{"formula": "Zr5Se4", "sg": "I4/m", "xc": "HISS", "calculated bandgap [eV]": 0.00}
{"formula": "CmPd3", "case": "(111) thin film, ca. 7 Å thick", "xc": "HISS", "remark": "not the ground state", "mean density of states in a window of roughly ±0.2 eV centred on EF [states/eV per atom]": 0.218, "spin polarization ratio near the Fermi energy [%]": 14.53, "maximum spin magnetic moment on a single atom [Bohr magnetons]": 6.868}
{"formula": "monoclinic Au2Ag3Zn6", "sg": "C2/m, monoclinic", "case": "(100)-oriented surface, 12.5-Å-thick slab", "xc": "GGA-PBEsol", "surface energy γ [J/m2]": 0.87}
{"formula": "cubic BaB6", "sg": "Pm-3m, cubic", "case": "(311)-oriented surface, 6.4-Å-thick slab", "xc": "HSE12s", "calculated bandgap [eV]": 0.00}
{"formula": "tetragonal Al2SiS", "sg": "I-42d, tetragonal", "xc": "MS-PBEl", "me* [m_e]": 0.35}
{"formula": "tetragonal AgZn2AlS4", "sg": "I-42m, tetragonal", "case": "Zn-site Au, 1 out of 8", "xc": "r²SCAN", "net spin magnetisation per cell [Bohr magnetons]": 1, "maximum spin magnetic moment on a single atom [Bohr magnetons]": 0.229}
{"formula": "trigonal Rb3KNa2Bi2", "sg": "P3m1, trigonal", "case": "Bi-site Se (site 1 of 2), 1 out of 8", "xc": "GGA-PBEsol", "remark": "doubtful", "net spin magnetisation per cell [Bohr magnetons]": 0.232, "maximum spin magnetic moment on a single atom [Bohr magnetons]": 0.009}
{"formula": "monoclinic Ba2SiS4", "sg": "P2_1/m, monoclinic", "case": "neutral missing Si atom, 28-atom simulation cell, with respect to the elemental phases", "xc": "PET-OMat-S (machine-learned potential)", "E_f [eV]": 4.36}
{"formula": "orthorhombic MnCd6", "sg": "Cmcm, orthorhombic", "xc": "r²SCAN", "mean density of states in a window of roughly ±0.4 eV centred on EF [states/eV per atom]": 0.420, "spin polarization ratio near the Fermi energy [%]": -26.75, "maximum spin magnetic moment on a single atom [Bohr magnetons]": 3.967}
{"formula": "tetragonal Hf4TiMoSi4", "sg": "P4/m, tetragonal", "xc": "PET-OMat-S (machine-learned potential)", "mean atomic volume [A^3/atom]": 17.0}
{"formula": "monoclinic MgZnGe3O8", "sg": "Cm, monoclinic", "xc": "r²SCAN", "a-axis length [Å]": 9.845, "unit cell dimension b [Å]": 5.691, "lattice constant c [Å]": 4.906}
{"formula": "monoclinic Cu2ZnSiSSe3", "sg": "Cm, monoclinic", "xc": "r²SCAN+rVV10", "ΔEf [eV atom⁻¹]": -0.53}
{"formula": "tetragonal FeCoPt2", "sg": "I4/mmm, tetragonal", "xc": "r²SCAN", "remark": "doubtful: it includes the strain energy of another functional's geometry", "ΔEf [eV atom⁻¹]": -0.29}
{"formula": "K2VBr6", "sg": "C2/m", "case": "(001) surface, 11.8 Å film", "xc": "HSE", "surface energy γ [J/m2]": 0.05}
{"formula": "MgCd3Zn4O8", "sg": "Pm", "xc": "HSE", "a-axis length [Å]": 5.891, "unit cell dimension b [Å]": 3.372, "lattice constant c [Å]": 10.83}
{"formula": "tetragonal Ba2HfS2Se2", "sg": "I4/mmm, tetragonal", "case": "(001)-oriented surface, 16.2-Å-thick slab", "xc": "HSE", "E_vac − E_VBM [eV]": 5.17}
{"formula": "weberite-type MgAg2GaF7", "case": "F-site O (next to 1 Ga), 1 out of 28", "xc": "SevenNet-0 (machine-learned potential)", "substitutional energy [eV]": 2.18}
{"formula": "rhombohedral AlBiS2", "sg": "R-3m, rhombohedral", "xc": "HSE", "mean density of states in a window of roughly ±0.2 eV centred on EF [states/eV per atom]": 0.101}
{"formula": "rhombohedral CdS", "sg": "R3m, rhombohedral", "case": "(11-20)-oriented surface, 4.1-Å-thick slab", "xc": "r²SCAN+D3(BJ)-ATM", "calculated bandgap [eV]": 2.61, "measured": "bulk CdS (P63mc): band gap = 2.42 eV"}
{"formula": "monoclinic Hf2TiN2", "sg": "C2/m, monoclinic", "xc": "SCAN", "mean density of states in a window of roughly ±0.4 eV centred on EF [states/eV per atom]": 0.406}
{"formula": "monoclinic Ba2VS4", "sg": "P2_1/m, monoclinic", "xc": "vdW-DF2", "remark": "doubtful: it includes the strain energy of another functional's geometry", "ΔEf [eV atom⁻¹]": -1.88}
{"formula": "orthorhombic TiW3", "sg": "Immm, orthorhombic", "xc": "HSEsol", "calculated bandgap [eV]": 0.00}
{"formula": "monoclinic HfSSe", "sg": "C2/m, monoclinic", "case": "2D slab, 5-layer", "xc": "r²SCAN+D3(BJ)", "mean nearest-neighbour distance [Å]": 2.581, "vertical distance between the top and bottom atoms [Å]": 27.52, "mean spacing of neighbouring layers [Å]": 6.079}
{"formula": "orthorhombic CdZnSSe", "sg": "Pmm2, orthorhombic", "case": "Zn-site B (site 2 of 3), 1 out of 6", "xc": "GGA-PBEsol", "remark": "doubtful: the k-mesh, or the interpolation on it, may be too coarse", "net spin magnetisation per cell [Bohr magnetons]": 0.125, "maximum spin magnetic moment on a single atom [Bohr magnetons]": 0.026}
{"formula": "Mg3ZnCd2Se3Te3", "sg": "Cm", "xc": "GGA-PBEsol", "mean atomic volume [A^3/atom]": 29.2}
{"formula": "SrAuP", "sg": "Immm", "xc": "rev-vdW-DF2", "remark": "doubtful", "mean density of states in a window of roughly ±0.4 eV centred on EF [states/eV per atom]": 0.127}
{"formula": "CdI2-type SiS2", "sg": "P-3m1, trigonal", "case": "2D slab, 3-layer", "xc": "r²SCAN+D3(BJ)", "electron affinity [eV]": 4.98}
{"formula": "orthorhombic La3NiSi3", "sg": "Imm2, orthorhombic", "case": "(010)-oriented surface, 8.7-Å-thick slab", "xc": "r²SCAN+rVV10", "work function [eV]": 3.29}
{"formula": "SnPt3S8", "case": "neutral missing S atom (site 2 of 4) in a sheet, 36-site supercell", "xc": "GFN1-xTB (tight binding)", "calculated largest gap near EF [eV]": 0.847, "calculated HOMO-LUMO energy gap ΔEHL [eV]": 0.847}
{"formula": "hexagonal ScPt2Zn3", "sg": "P6/mmm, hexagonal", "case": "neutral Sc on the Zn site, 36-atom simulation cell, with respect to the elemental phases", "xc": "MACE-MPA-0 (machine-learned potential)", "E_f [eV]": -0.36}
{"formula": "Au4CuGa", "sg": "Cmmm", "xc": "HSE", "remark": "doubtful: it includes the strain energy of another functional's geometry", "ΔEf [eV atom⁻¹]": -0.11}
{"formula": "trigonal Ga3Al3N5Sb", "sg": "P3m1, trigonal", "xc": "r²SCAN+rVV10", "ΔEf [eV atom⁻¹]": -1.01}